Computed values

Crystal	Space group	System	Method	Theoretical band gap [eV]	measured
CdZn3S4	Pmm2	-	HSE	2.91	Cd0.25Zn0.75S (alloy, P63mc): band gap = 3.2 eV (film, optical absorption)
CoAsO4	C2/m	at a pressure of 4 GPa	evGW0@PBEsol	2.87	-
IrSbS	P213	on the lattice of CoSbS	HSE	1.88	-
TlMgSb	P4/nmm	-	N12-SX	0.38	-
BaSrBiTaO6	R3	-	HSE	3.74	-
alpha-N	Pa-3	-	DD-RSH-CAM	15.33	N2 (Pa-3): optical gap = 8.5 eV (film, 6 K, VUV absorption)
ordered Sn0.6Ge0.4	Imm2	at a pressure of 0.5 GPa	GGA-PBEsol	0.00	-
B1 magnesium oxide	-	uniaxially strained by -2% along [001]	CAM-B3LYP	10.06	unstrained MgO (Fm-3m): band gap = 7.77 eV
alpha-NaFeO2-type HfSrN2	R-3m	(0001) biaxial strain, ε = -2%	HSEsol	0.93	-
PdRuHf2	Fm-3m	-	HSE	0.00	-
Pt4Pd3Si	I4/mmm	-	HSEsol	0.00	-
GaBrI2	P-1	-	HSE06+D3	3.33	-